First-principles data

crystal	space group	case	experimental value	method	result
TiAl2	Cmmm, #65	aluminum-site platinum (site 1 of 3), 1 in 24	-	PET-OMAD-S (machine-learned potential)	substitution energy -1.3 eV
Sr3SSe2	Immm, #71	-	-	WC	harmonic average of the effective mass of holes over crystal directions 0.420 mₑ
CsCo2P2 (101) surface	I4/mmm, #139	14.1 Å film	-	SevenNet-0 (machine-learned potential)	γ_surf 0.6 J m-2
ZnCd3SSe2Te	Amm2	-	-	Stillinger-Weber (force field)	cell volume per atom 27 Å³/atom
Mg3NiPd2Ga3	P-62m, #189	-	-	SevenNet-0 (machine-learned potential)	cell volume per atom 16 Å³/atom
Co3Pt (100) surface	I4/mmm, #139	9.0 Å film	-	DFT-PBEsol	vacuum work function 4.9 eV
Sr2AsI (11-20) surface	R-3m, #166	18.2 Å film	-	DFT-HSE06	γ_surf 0.6 J m-2
Co2Pt2Ni3	C2/m	(100) surface, 8.0 Å film	-	BEEF-vdW	magnetic moment 1.0 Bohr magnetons per atom
MgY3N	Pm-3m, #221	neutral native yttrium interstitial, 40-atom cell	-	DFT-HSE06	N(E) within ~0.4 eV of EF 0.521 states/eV per atom
CsBeBr3	R3m, #160	bromine-site selenium, 1 in 27	-	DFT-PBEsol	substitution energy 2.7 eV
Mo3Si4Ge2	C2, #5	-	-	vdW-DF3-opt1	heat of formation -0.3 eV atom⁻¹
BiSb5SeTe8	P1, #1	neutral tellurium monovacancy (site 3 of 8), 30-atom cell, from the pure elements	-	rVV10	E_f 1.5 eV
γ-TeO2	P212121	(100) surface, 10.7 Å film	bulk TeO2 (alpha-TeO2 (paratellurite), P41212): smallest direct gap = 3.79 eV (powder, diffuse reflectance spectroscopy)	DFT-r2SCAN	calculated smallest direct gap 3.263 eV
La3Co3Sb	P63/m, #176	-	-	PBEsol+DMFT	maximum dynamically screened moment of a d shell in the paramagnetic state 0.483 μB; maximum equal-time d-shell moment 1.502 μB; quasiparticle mass enhancement 1.644
Ru2O5	C2/c, #15	oxygen-site chlorine (site 3 of 3), 1 in 20	-	DFT-HSE06	substitution energy 1.8 eV
RbTlS	C2/m, #12	neutral thallium-on-sulfur antisite defect, 36-atom cell, from the pure elements	-	DFT-r2SCAN	E_f 3.4 eV